compound; space group; system; functional; remark; magnetic moment per atom [μB/atom]; measured
fcc Co; -; -; WC; -; 1.6; saturation moment per atom 1.753 μB (fcc, 0 K)
CrAs; -; (010) thin film, thickness of about 7 Å, with substitution of the outermost As by P; DFT (r2SCAN); -; 1.5; -
FeNi3O4; Pm-3m; -; DFT (PBE); not the ground state; 1.2; -
CoCu; P-6m2; (11-20)-oriented surface, 3.7 Å thick film; DFT (PBE); -; 0.9; -
MnFe₃; Cmmm; (010)-oriented surface, 4.0 Å thick film; DFT (r2SCAN); -; 2.7; -
alpha-Sr₂CrO₄; -; (001)-oriented surface, 12.7 Å thick film; DFT (r2SCAN); -; 0.3; -
CeLaTeI₂; R3m; ultrathin sheet, 1 layer thick; PBE+D3(BJ); -; 0.2; -
NiFe; C2/m; -; DFT (r2SCAN); -; 1.7; Fe0.5Ni0.5 (alloy, Fm-3m): saturation moment per atom 1.69 μB (experimental value quoted from Swartzendruber et al.)
CoRu; P4/mmm; -; r²SCAN+rVV10; doubtful; 0.7; -
Fe₂Ni₃; C2/m; (100)-oriented surface, 10.8 Å thick film; DFT (PBEsol); -; 1.5; -
bcc Fe; Im-3m; (001) surface, 4.2 Å film; DFT (PBEsol); -; 2.7; -
CoNiBr4; P2/m; -; rev-vdW-DF2; -; 0.8; -